Calculated properties

crystal, space group, case, measured, method, atomic volume [Å³/atom]
K2CdSiTe4, I-42m, I-42m order with 100% unlike pairs, -, PET-MAD-S 1.6 (machine-learned potential), 33
In, R-3m, -, In (I4/mmm): volume = 26.14 Å³/atom (diffraction), PBEsol, 26